trigonal AcHgO6I [P312] (+1% (10-10) biaxial strain) was studied in GGA-PBEsol (remark: without LO-TO splitting), where its highest optical phonon frequency at Γ equals 681 1/cm.
hawleyite (cadmium sulfide) was studied in GGA-PBEsol (remark: without LO-TO splitting), where its highest optical phonon frequency at Γ equals 235 1/cm. Experimentally, CdS (F-43m) has a highest zone-centre phonon of 246 cm⁻¹ (film, 4.1 nm, 100 K, in situ resonant Raman).
Within SevenNet-0 (machine-learned potential), PdZn5 [P-62m] (remark: doubtful: it relaxed to a cell whose proportions differ from the given one's by over 8%; without LO-TO splitting) is found to have a highest optical phonon frequency at Γ of 167 1/cm.
Within MACE-MPA-0 (machine-learned potential), orthorhombic magnesium titanate [Pnma] (keeping the MgSiO3 lattice) (remark: without LO-TO splitting) is found to have a highest optical phonon frequency at Γ of 949 1/cm. As measured, unstrained MgTiO3 (R-3) has a highest zone-centre phonon of 714 cm⁻¹ (powder, 293 K, Raman spectroscopy).
orthorhombic BaZn2O3 [Immm] was studied in GGA-PBEsol (remark: without LO-TO splitting), where its highest optical phonon frequency at Γ equals 550 1/cm.
Within r²SCAN, ZnBAlS4 [I-4] (remark: without LO-TO splitting) is found to have a highest optical phonon frequency at Γ of 649 1/cm.
Within GGA-PBEsol, CsCdAs [P4/nmm] (remark: without LO-TO splitting) is found to have a highest optical phonon frequency at Γ of 169 1/cm.
Within HSE, rhombohedral Cd2Zn3SSe4 [R3m] (-3% (11-20) biaxial strain) (remark: without LO-TO splitting) is found to have a highest optical phonon frequency at Γ of 330 1/cm.
monoclinic Li2Al2SeS3 [C2] was studied in HSE (remark: without LO-TO splitting), where its highest optical phonon frequency at Γ equals 438 1/cm.
Within HSE, rhombohedral Ba2NiCd [R3m] (remark: without LO-TO splitting) is found to have a highest optical phonon frequency at Γ of 136 1/cm.
Within GGA-PBEsol, cubic ScNiCoIn [F-43m] (keeping the ScIrCoIn lattice) (remark: without LO-TO splitting) is found to have a highest optical phonon frequency at Γ of 231 1/cm.
orthorhombic Ga5P3Se3 [Pmm2] was studied in r²SCAN (remark: without LO-TO splitting), where its highest optical phonon frequency at Γ equals 387 1/cm.
Within r²SCAN, scheelite-type scandium vanadate [I41/a] (remark: without LO-TO splitting) is found to have a highest optical phonon frequency at Γ of 839 1/cm. In the lab, it shows a highest zone-centre phonon of 826.1 cm⁻¹ (powder, Raman).
Within r²SCAN, tetragonal BeZnGe2As4 [I-4] (remark: without LO-TO splitting) is found to have a highest optical phonon frequency at Γ of 508 1/cm.
chalcostibite copper antimony disulfide (uniaxially strained by +0.5% along [001]) was studied in GGA-PBEsol (remark: without LO-TO splitting), where its highest optical phonon frequency at Γ equals 342 1/cm. When CuSbS2 (orthorhombic chalcostibite, Pnma) is measured, the highest zone-centre phonon is 332 cm⁻¹ (film, Raman spectroscopy).
rhombohedral GaSbO3 [R3m] was studied in MACE-MPA-0 (machine-learned potential) (remark: without LO-TO splitting), where its highest optical phonon frequency at Γ equals 642 1/cm.
Within PET-OMAD-S (machine-learned potential), trigonal silicon carbide [P3m1] (remark: without LO-TO splitting) is found to have a highest optical phonon frequency at Γ of 910 1/cm. In the lab, SiC (3-layer polytype, F-43m) shows a highest zone-centre phonon of 795 cm⁻¹ (Raman).
Within LDA, zinc-blende ZnO (remark: without LO-TO splitting) is found to have a highest optical phonon frequency at Γ of 408 1/cm. Experiment gives ZnO (P63mc) a highest zone-centre phonon of 551.7 cm⁻¹ (single crystal, 10 K, inelastic neutron scattering).
Within r²SCAN, orthorhombic BaSrHgAs2 [Cmc21] (remark: without LO-TO splitting) is found to have a highest optical phonon frequency at Γ of 167 1/cm.
Within GGA-PBEsol, orthorhombic GaAl2BSb4 [Amm2] (remark: without LO-TO splitting) is found to have a highest optical phonon frequency at Γ of 484 1/cm.
Within r²SCAN, rhombohedral PdPt2Bi2 [R-3m] (-1% (0001) biaxial strain) (remark: without LO-TO splitting) is found to have a highest optical phonon frequency at Γ of 152 1/cm.
TiIrCoGe [I-4m2] (+2% uniaxial strain along [001]) was studied in SG4 (remark: without LO-TO splitting), where its highest optical phonon frequency at Γ equals 301 1/cm.
tetragonal MgCdSi2As4 [I-4] (uniaxially strained by -1.2% along [110]) was studied in r²SCAN (remark: without LO-TO splitting), where its highest optical phonon frequency at Γ equals 392 1/cm.
rhombohedral Ca2Au3Si [R-3m] was studied in PET-MAD-S 1.6 (machine-learned potential) (remark: without LO-TO splitting), where its highest optical phonon frequency at Γ equals 240 1/cm.